Computed values

C10H12N4O5Te in #1 by PBEsol+D3 (remark: doubtful) → electron effective mass 4.52 m_e
NaLaTa2O6 in #225 by SCAN → calculated electronic band gap 0.00 eV
Ga6P4SbAs in #21, on the lattice of In6P4SbAs by r2SCAN meta-GGA → B0 21 GPa
ferberite (FeWO4) in P2/c, +1.5% biaxial strain in the (001) plane by optB88-vdW → density of electronic states g(E) within roughly 0.4 eV on either side of the Fermi level 0.499 states/eV per atom, spin polarisation near the Fermi level -99.78 %, largest on-site spin moment 3.572 μB, strain energy Es 3.907 meV/atom, average in-plane normal stress (+ tensile, − compressive) 3.688 GPa [experimental value: FeWO4 (P2/c): ordered moment 4.75 μB (for Fe, at 30 K, by neutron diffraction, on a powder)]
Al8P2As4BiSb in #121 by mBEEF → calculated electronic band gap 1.36 eV
PtF4 in #109, -0.75% uniaxial strain along [110] by DFT (PBEsol) → mean atomic volume 12.9 A^3/atom [experimental value: unstrained PtF4 (Fdd2): volume 12.71 Å³/atom (293 K, diffraction)]
InGa2 in #139 by r2SCAN meta-GGA → lattice constant a 3.141 angstrom, c lattice constant 12.60 angstrom, volumetric mass density 6.791 g/cc, ⟨dNN⟩ 2.951 angstrom, shortest In–neighbor distance in the first coordination shell 3.141 angstrom, distance from indium to the furthest atom in its first coordination sphere 3.163 angstrom
C12H18Cd2Cl4N6Se2 in #2 by OFR2 (remark: doubtful) → hole eff. mass (directional harmonic avg.) 3.203 m_e
Y2CoCrO6 in R-3 by HSE06 hybrid DFT → mean atomic volume 10.4 A^3/atom
LiSr2RuO6 in #87 by SevenNet-0 (machine-learned potential) (remark: without LO-TO splitting) → highest phonon wavenumber at q = 0 (without LO–TO splitting) 713 1/cm
C14H14Cl2N2OZn in #2 by DD-RSH-CAM → calculated minimum direct energy gap 4.401 eV
MgGeO2 in #107 by HSE06+D3(BJ) → calculated minimum direct energy gap 2.969 eV